Computed values

| crystal | symmetry | system | experiment | theory | remark | cell volume per atom [A^3/atom] |
|---|---|---|---|---|---|---|
| scheelite-type CaMoO4 | I41/a | -1% biaxial strain in the (001) plane | unstrained CaMoO4 (I41/a): volume 12.98 Å³/atom (diffraction) | DFT-LDA | - | 12.1 |
| C49 HfSi2 | Cmcm | - | volume 16.23 Å³/atom (diffraction) | HSE | - | 16.2 |
| AuSb | P63/mmc | - | - | PET-OMat-S (machine-learned potential) | - | 24.3 |
| Pt8Pd | I4/mmm | - | - | EAM (force field) | - | 15.0 |
| Mg7CdO8 | Pmmm | - | - | PET-MAD-S 1.6 (machine-learned potential) | - | 9.8 |
| LuFCl2 | C2/c | at 12 GPa | - | BLYP+D3 | - | 17.4 |
| lithium oxide | Pnma | -2.4% biaxial strain in the (001) plane | unstrained Li2O (Fm-3m): volume 8.26 Å³/atom (diffraction) | rigid-ion Morse (force field) | - | 7.5 |
| Sc6ZnHg2Al3 | Cmmm | - | - | GGA-PBEsol | - | 19.5 |
| Ti2CuAl3 | R-3m | +0.75% biaxial strain in the (11-20) plane | - | MACE-MPA-0 (machine-learned potential) | - | 15.5 |
| Gd2ScInO | P4/mmm | - | - | r²SCAN | not the ground state | 21.3 |
| NaCd2GaSe4 | Pmn21 | - | - | HSE | - | 28.2 |
| Mg4TeSe3 | Pm-3m | -2% biaxial strain in the (111) plane | - | GGA-PBEsol | - | 21.1 |
| ZrIrCu | Cmcm | - | - | SevenNet-0 (machine-learned potential) | - | 16.6 |
| Pt2SiGe3 | P3m1 | - | - | r²SCAN | - | 21.4 |
| WMoSi4C6 | P3m1 | - | - | HSE12s | - | 11.0 |
| CdHOBr | P63mc | +1.5% biaxial strain in the (0001) plane | - | SevenNet-0+D3(BJ) (machine-learned potential) | - | 16.6 |